{"formula": "trigonal Nb2SnO6", "sg": "#164", "case": "at 2 GPa", "xc": "PBEsol", "computed band gap [eV]": 0.94, "experimental value": "Nb2SnO6 (C2/c) at ambient pressure: band gap 2.3 eV"}
{"formula": "tetragonal WO3", "sg": "#113", "case": "-1.2% biaxial strain in the (001) plane", "xc": "PET-OMAD-S (machine-learned potential)", "energy relative to the unstrained cell [meV/atom]": 3.435, "mean in-plane stress, positive in tension [GPa]": -3.504}
{"formula": "orthorhombic ZrAg5Sn2", "sg": "#25", "case": "+2% biaxial strain in the (100) plane", "xc": "LDA", "computed band gap [eV]": 0.00}
{"formula": "hexagonal V6SiGe", "sg": "#187", "xc": "PET-OMAD-S (machine-learned potential)", "volume [Å³ per atom]": 12.9}
{"formula": "monoclinic C3Si5", "sg": "#6", "xc": "r2SCAN", "formation energy [eV per atom]": 0.15}
{"formula": "rhombohedral Nb2CO", "sg": "#166", "xc": "SevenNet-l3i5 (machine-learned potential)", "lowest optical phonon at the zone centre (negative if imaginary) [cm⁻¹]": 108.7}
{"formula": "trigonal Hf2ZrS6", "sg": "#164", "xc": "PBE+D3(BJ)", "static dielectric constant": 32.8}
{"formula": "pyrochlore Gd2Mo2O7", "case": "+1% uniaxial strain along [001], other dimensions held", "xc": "PBEsol", "density of states within about 0.4 eV of the Fermi level [states/eV per atom]": 0.512, "spin polarisation near the Fermi level [%]": 13.29, "largest spin moment on one atom [μB]": 6.797, "energy relative to the unstrained cell [meV/atom]": 0.996, "uniaxial stress, positive in tension [GPa]": 3.049, "experimental value": "unstrained Gd2Mo2O7 (pyrochlore, Fd-3m): ordered moment 5.7 μB (for Gd, saturation value, neutron diffraction)"}
{"formula": "ZrMo2O8", "case": "2D sheet", "xc": "PBEsol", "formation energy [eV per atom]": -2.40}
{"formula": "trigonal AuCuSb2", "sg": "#164", "xc": "PBEsol", "formation energy [eV per atom]": -0.04}
{"formula": "rhombohedral Hf5CB4", "sg": "#166", "xc": "PBE", "volume [Å³ per atom]": 13.7}
{"formula": "rhombohedral Pb4SSe2Te", "sg": "#160", "case": "-1% biaxial strain in the (0001) plane", "xc": "PBE", "hole mass (harmonic mean over directions) [m_e]": 0.132, "energy relative to the unstrained cell [meV/atom]": 1.354, "mean in-plane stress, positive in tension [GPa]": -0.700}